Calculated properties

Measurements on unstrained GaAsO4 (P3121) find a volume of 13.63 Å³/atom (293 K, diffraction). SevenNet-l3i5 (machine-learned potential) predicts that alpha-gallium(III) arsenate (space group P3$_{1}$21) (under biaxial strain of +2% in the (0001) plane) has a mean atomic volume of 15.0 A^3/atom.

PET-OMAD-S (machine-learned potential) predicts that trigonal HgZn$_{3}$S$_{2}$Te$_{2}$ (space group P3m1) ((0001) biaxial strain, ε$_{∥}$ = -1.5%, ε$_{⊥}$ = 0) has an elastic strain energy of 4.111 meV/atom and a mean in-plane stress σ$_{∥}$ (positive = tensile) of -1.832 GPa.

GGA-PBEsol gives cubic double perovskite Cs$_{2}$InSbBr$_{6}$ (under biaxial strain of -1% in the (111) plane) a mean atomic volume of 37.8 A^3/atom.

HSE06@PBE gives ZnAl2O4 spinel (space group Fd-3m) (+2.4% biaxial strain in the (001) plane) a computed smallest direct gap of 5.799 eV.

GGA-PBE predicts that MoO2Se (space group P4/mmm) has an elastic modulus C$_{13}$ of 27.60 GPa, an elastic modulus C$_{33}$ of 220.8 GPa, an elastic modulus C$_{44}$ of 31.48 GPa, a ν$_{H}$ of 0.279, an isotropic aggregate V$_{P}$ of 7.066 km/s and a transverse acoustic velocity v$_{T}$ in polycrystalline form of 3.914 km/s.

PBE+D3 predicts that triclinic cadmium pyroborate (space group P$\bar{1}$) (under biaxial strain of +0.5% in the (010) plane) (remark: doubtful) has a reciprocal of the direction-averaged inverse hole effective mass of 3.930 m_e.

GGA-PBEsol predicts that Te2MoO9 (space group P-3m1) has an electron effective mass m* of 0.23 m_e.

Experiment gives unstrained CsBr (Pm-3m) a band gap of 7.3 eV. GW (G0W0 from LDA) gives B1 caesium bromide (under biaxial strain of -1.5% in the (001) plane) a computed energy band gap of 6.61 eV.

PET-OMat-S (machine-learned potential) gives NiCoRuAl3 (space group P4mm) a formation energy per atom of -0.64 eV per atom.

SevenNet-l3i5 (machine-learned potential) predicts that HfO2 (space group P42/nmc) has a softest optical mode frequency at q = 0 (negative if unstable) of 33.40 cm⁻¹.

SevenNet-0 (machine-learned potential) predicts that hexagonal Li$_{2}$MgPb (space group P6$_{3}$/mmc) (under biaxial strain of +2.4% in the (10$\bar{1}$0) plane) has an elastic strain energy of 3.583 meV/atom and a mean in-plane stress σ$_{∥}$ (positive = tensile) of 1.014 GPa.

MACE-MPA-0 (machine-learned potential) gives Mg2CdPb (space group Pmm2) (-2% biaxial strain in the (100) plane) a mean atomic volume of 24.1 A^3/atom.

DFT-LDA predicts that monoclinic Pb$_{6}$S$_{3}$SeTe$_{2}$ (space group C2/m) (under biaxial strain of -0.5% in the (100) plane) has a mean atomic volume of 27.1 A^3/atom.

r2SCAN+D3(BJ) predicts that hexagonal ScIn$_{2}$Bi$_{2}$As (space group P$\bar{6}$m2) has a mean atomic volume of 35.0 A^3/atom.

GGA-PBEsol predicts that SrTi2GeO6 (space group P4/mmm) (at 2 GPa) has an a-axis lattice constant of 3.854 angstrom, a c-axis lattice parameter of 7.697 angstrom, a calculated density of 5.113 g cm⁻³, an average nearest-neighbour interatomic distance of 2.079 angstrom, a shortest center-to-vertex distance in the Ti coordination polyhedron of 1.898 angstrom and a maximum first-shell bond length around titanium of 1.950 angstrom.

r²SCAN gives rhombohedral perovskite lanthanum aluminium oxide an electron effective mass m* of 0.79 m_e.

PET-OMAD-S+D3(BJ) (machine-learned potential) gives monoclinic In$_{2}$Al$_{5}$PAs$_{6}$ (space group Cm) (+3.6% [100]/[010] shear strain) an elastic strain energy of 2.350 meV/atom and a shear stress of 0.910 GPa.

MACE-MPA-0 (machine-learned potential) predicts that orthorhombic MgZn$_{6}$O$_{7}$ (space group Imm2) (under biaxial strain of +1% in the (001) plane) has an elastic strain energy of 0.789 meV/atom and a mean in-plane stress σ$_{∥}$ (positive = tensile) of 0.998 GPa.

DFT-LDA predicts that orthorhombic YScIn$_{2}$N$_{4}$ (space group Fmmm) (+3% axial strain in the [010] direction) has a computed energy band gap of 0.95 eV.

r²SCAN predicts that trigonal Al$_{5}$GaN$_{6}$ (space group P31m) (remark: without LO-TO splitting) has a highest phonon wavenumber at q = 0 (without LO–TO splitting) of 737 cm⁻¹.

PET-OMat-S (machine-learned potential) gives Ti2WPtSi4 (space group Pm) a compression modulus of 156 GPa.

r2SCAN+D3(BJ) gives trigonal ordered In$_{0.25}$Ga$_{0.75}$S (space group P3m1) (under biaxial strain of -1% in the (0001) plane) an electron effective mass m* of 0.59 m_e.

DFT-LDA gives Cd4Te3Se (space group P-43m) a computed smallest direct gap of 0.471 eV.

revTPSS gives hexagonal CoCu (space group P6$_{3}$/mmc) ((0001) biaxial strain, ε$_{∥}$ = +1.5%, ε$_{⊥}$ = 0) a net magnetic moment μ of 0.82 μB per atom.